rhombohedral K₄CdP₂ (potassium cadmium phosphide) in No. 166, +1.6% strain along [11-20], no Poisson relaxation | PBEsol (remark: doubtful) | hole mass (harmonic mean over directions): 2.185 m_e
rock-salt lithium hydride | PBE | volume: 8.2 Å³ per atom [expt.: volume 8.16 Å³/atom (diffraction)]
orthorhombic Al₂AsB₂N₃ in No. 25 | r2SCAN (remark: doubtful: it includes the strain energy of another functional's geometry) | formation energy: -0.10 eV per atom
rock-salt NaCl in Fm-3m, at 2 GPa | PBE | calculated band gap: 5.32 eV [expt.: NaCl (Fm-3m) at ambient pressure: band gap 8.9 eV]
orthorhombic SnMoO₄ (tin molybdenum oxide) in No. 65, biaxial ε∥ = +1%, (001) plane | PBE | lattice constant a: 6.804 Å | lattice constant b: 6.824 Å | lattice constant c: 3.201 Å | density: 6.226 g/cm³ | mean distance to the nearest neighbour: 2.056 Å | shortest distance from Sn to its first shell of neighbours: 2.100 Å
cubic Mn₃AlSi (manganese aluminum silicide) in No. 221, under 10 GPa | LDA | density of states within about 0.2 eV of the Fermi level: 1.380 states/eV per atom | spin polarisation near the Fermi level: -44.67 % | largest spin moment on one atom: 1.185 μB
trigonal SSeZr in No. 156, uniaxial strain ε = +1.2% along [11-20] | PET-OMAD-S+D3(BJ) (machine-learned potential) | volume: 21.7 Å³ per atom
delta-tungsten mononitride in No. 187, uniaxial strain ε = +3.6% along [1-100] | PET-MAD-S 1.6 (machine-learned potential) | energy relative to the unstrained cell: 15.47 meV/atom | uniaxial stress, positive in tension: 12.96 GPa